Simulation summary

Formula	Symmetry	Case	Functional	Remark	Result	observed
Ca2Mg3Ga	R-3m	-	r2SCAN	-	density of states within about 0.4 eV of the Fermi level 0.574 states/eV per atom	-
ordered WS1.5Se0.5	Imm2, No. 44	neutral H_{i}, 24-atom supercell, elemental reference states	HSE06+D3(BJ)	doubtful: it includes the strain energy of another functional's geometry	formation energy 1.5 eV	-
Heusler AlRu2Nb	-	Sb_{Ru}, with 25% antimony	r2SCAN	-	mean distance from the doped site to its 8 nearest neighbours 2.991 Å; change in volume per atom 13.14 %	-
TaCr2	Fd-3m	Ag substituting for Ta, 1 in 8	r²SCAN+SOC	-	density of states within about 0.4 eV of the Fermi level 0.791 states/eV per atom	-
ordered CsRb2Au3Sb1.5As0.5	Pm, No. 6	-	r2SCAN	doubtful	hole mass (harmonic mean over directions) 0.514 m_e	-
bcc Nb	-	Cr_{Nb}, 1/32 substitution	BEEF-vdW	-	substitution energy 0.4 eV	-
RuK2F2Cl4	C2/m, No. 12	neutral Ru_{i}, 36-atom supercell, elemental reference states	HSE06	doubtful: it includes the strain energy of another functional's geometry	formation energy 1.9 eV	-
Ta2Si	I4/mcm, No. 140	Re_{Si}, 1/8 substitution	HSE06	-	density of states within about 0.4 eV of the Fermi level 0.470 states/eV per atom	-
Au3Y2Ca	P4/mmm, No. 123	(110) slab, 10.1 Å thin film	r2SCAN	-	surface energy 0.9 J/m²	-
TiHf5N6	P-6m2, No. 187	neutral V_{Ti}, cell size N_atoms = 48	r2SCAN	-	mean outward shift of the defect site's first shell of neighbours 0.113 Å; largest shift of a host atom 0.115 Å	-
SnGe6STe6	Cm, No. 8	neutral V_{Ge} (site 3 of 6), 42-atom supercell, elemental reference states	MACE-MPA-0 (machine-learned potential)	-	formation energy 0.1 eV	-
ZnV2N	P6_3/mmc, No. 194	(10-10) slab, 12.4 Å thin film	AM05	-	density of states within about 0.2 eV of the Fermi level 0.633 states/eV per atom	-
In4AgLiSe6I2	P1, No. 1	-	r2SCAN	doubtful: it includes the strain energy of another functional's geometry	formation energy -0.8 eV per atom	-
SnFe	-	(10-11)-oriented film, ~8 Å thick, outermost Sn replaced by Ge	PBEsol	-	density of states within about 0.2 eV of the Fermi level 0.890 states/eV per atom; spin polarisation near the Fermi level -31.71 %; largest spin moment on one atom 2.218 μB	-
Sn4Au3	C2/m, No. 12	(100) slab, 11.3 Å thin film	HSEsol	-	theoretical band gap 0.0 eV	-
In6Pd6Ca	Immm, No. 71	Au_{Pd} (site 2 of 2), with 16.7% gold	PBEsol	-	density of states within about 0.4 eV of the Fermi level 0.483 states/eV per atom	-
GeBi2Te4	R-3m, No. 166	Hg_{Bi}, with 7.14% mercury	HSE06	-	theoretical widest gap near the Fermi level 1.134 eV; theoretical gap between filled and empty levels 0.000 eV	undoped GeBi2Te4 (R-3m): band gap = 0.2 eV (0 K)
wolframite-type MoFeO4	-	(001) slab, 7.3 Å thin film	HSE06	doubtful: the cells may be in different spin or electronic states, so their differences needn't come from the stated change	electron affinity 5.3 eV	-
GaSiO3	P-31m, No. 162	-	MACE-MPA-0 (machine-learned potential)	-	bulk modulus 120 GPa	-
In3TiMg2S8	R-3m, No. 166	neutral Ti_{Mg}, 28-atom supercell, elemental reference states	HSE06	doubtful: it includes the strain energy of another functional's geometry	formation energy 0.7 eV	-
Mo2Nb2TaSi10	Fmmm, No. 69	neutral Nb_{Mo}, cell size N_atoms = 45	r2SCAN	-	mean outward shift of the defect site's first shell of neighbours 0.026 Å; largest shift of a host atom 0.037 Å	-
Au2RhSc3	P4/mmm, No. 123	(101) slab, 9.4 Å thin film	HSE12s+SOC	doubtful: it includes the strain energy of another functional's geometry	surface energy 1.6 J/m²	-
Al2Ba3Ge4	C2/m, No. 12	(010) slab, 4.3 Å thin film	PBEsol	doubtful	work function 2.7 eV	-
Fe2CaSi2	I4/mmm, No. 139	(101) slab, 3.6 Å thin film	r2SCAN	-	magnetic moment 0.8 μB per atom	-
Cd2BaK2Te4	C2/m, No. 12	(010) slab, 9.2 Å thin film	PBEsol	-	ionization energy 3.9 eV	-
Ir2SrSi2	I4/mmm, No. 139	(100) slab, 16.4 Å thin film	r2SCAN	-	surface energy 1.7 J/m²	-
Zn2SiO4	R-3	-	rigid-ion Morse (force field)	-	volume 12 Å³ per atom	volume = 12.52 Å³/atom (diffraction)
Ta4Al5	I4/mmm	-	PBEsol	-	bulk modulus 156 GPa	-
AlV7	R-3m, No. 166	Si_{Al}, 1/4 substitution	HSE06	-	density of states within about 0.4 eV of the Fermi level 0.872 states/eV per atom	-
CoZrHfAs	P2_1/m, No. 11	-	HSE06	doubtful: it includes the strain energy of another functional's geometry	formation energy -0.7 eV per atom	-
TiPdIn	-	(10-10) film, about 8 Å thick, with Zn for the outermost In	PBEsol	-	density of states within about 0.2 eV of the Fermi level 1.324 states/eV per atom	-
ordered Ge0.125Si0.875	R3m, No. 160	Al_{Si} (site 12 of 14), 1/42 substitution	LDA	-	theoretical gap between filled and empty levels 0.000 eV	-